Formula; Symmetry; experiment; Functional; Mean atomic volume [Å³/atom]
pyrochlore-type WO₃; -; WO3 (P21/c): volume = 13.24 Å³/atom (diffraction); DFT-r2SCAN; 17
Zr₆Sn₂O; Fm-3m, No. 225; -; DFT-r2SCAN; 20